compound	space group	functional	result	lab value
cubic perovskite CsCdBr3	-	HSE	calculated minimum direct band gap 2.42 eV	CsCdBr3 (P63/mmc): optical gap 4.1 eV (experimental value quoted from earlier work)
Na2PtH6	Fm-3m, No. 225	r²SCAN	density ρ 4.28 g cm⁻³; energy relative to competing phases -87 meV/atom; E_coh per atom 2.86 eV atom⁻¹	-